First-principles data

formula  space group  system  functional  remark  result  lab value
Ti3O5(OH)2 (protonated trititanate)  No. 12  hole carriers  r²SCAN + spin-orbit coupling  The holes are so heavy that they may hop rather than move in bands, which the calculation assumes  maximum power factor divided by relaxation time at 300 K 7.6 ×10¹⁰ W/(m K² s)  -
PbZrO3 (lead(II) zirconate)  No. 55  O interstitial (O_{i}), in the growth that favours it most  r²SCAN with HSE06 band edges  From another starting structure this defect rearranged the whole cell, so a lower form exists, its energies are upper limits, and its levels may be wrong  formation energy at the VBM for charge state +2 0.39 eV  -
Ba2GaNbO6  No. 225  vacant O site (Va_{O})  r²SCAN with HSE06 band edges  -  (-/2-) defect level below the bottom of the conduction band 0.25 eV  -
Nb2Au  Fmmm  -  DFT (r2SCAN)  -  Au quadrupolar coupling constant C_Q (absolute value) 247 MHz; Au NQR frequency ν_NQR (highest line) 132 MHz  -
YNiBC  No. 129  -  DFT (r2SCAN)  -  lowest volume plasmon energy E_p 6.10 eV; threshold photon energy ħω_ib for interband absorption 0.45 eV  -
ScAuGe  No. 186  -  DFT (r2SCAN)  -  gold electric field gradient (V_zz) 4.91 ×10²¹ V/m²; EFG asymmetry parameter η at the Au site 0.00  -
Ba2ZnSi2O7  No. 15  vacant O site (Va_{O}), site 8f at 0.2 0.16 0.76, in the growth that favours it most  r²SCAN with HSE06 band edges  further charges may be stable  formation energy at the VBM for charge state +2 -3.56 eV; formation energy at the VBM for charge state +1 -0.57 eV  -
RbMnS2  No. 15  -  r²SCAN+rVV10  -  computed bandgap energy 0.19 eV  -
V3Ni4Pt  No. 139  -  DFT (r2SCAN)  -  platinum electric field gradient (V_zz) -10.0 ×10²¹ V/m²; EFG asymmetry parameter η at the Pt site 0.03  -
monoclinic copper germanium sulphide  No. 9  on the r2SCAN structure  G₀W₀@PBE  -  computed direct band gap 0.73 eV  band gap = 1.59 eV (exciton photoluminescence)
Ba6PtS  No. 148  -  DFT (r2SCAN)  -  worst-axis resistivity scaling figure of merit ρ_0 × λ 121 ×10⁻¹⁶ Ω m²; spin polarization P of the electric current 19 %  -
TaV5Pt2  No. 115  -  DFT (r2SCAN)  -  platinum electric field gradient (V_zz) -2.81 ×10²¹ V/m²; EFG asymmetry parameter η at the Pt site 0.37  -
Ba3Ga2NbO9  No. 164  -  DFT (r2SCAN)  -  spin stiffness D 624 meV Å²; exchange stiffness parameter 1.3 pJ/m  -
I4/mmm Bi2O2Te(103)/R-3m RbPrSe2(10-11) heterojunction  -  -  r²SCAN+rVV10 with HSE06 band edges  4f levels left out  electron barrier from the substrate into the film -1.64 eV  -
MgHg2S3  No. 36  -  r²SCAN+rVV10  -  S rms displacement from equilibrium along a, ⟨u_a²⟩^(1/2), at 298 K 0.132 angstrom; rms displacement of S along the b axis at 298 K 0.132 angstrom; S c-axis RMS displacement at 298 K 0.135 angstrom  -
TlNiPtO4  No. 74  -  DFT (r2SCAN)  -  Curie transition temperature 65 K; T_MFA 87 K; θ_CW 87 K; magnon bandwidth W 47 meV  -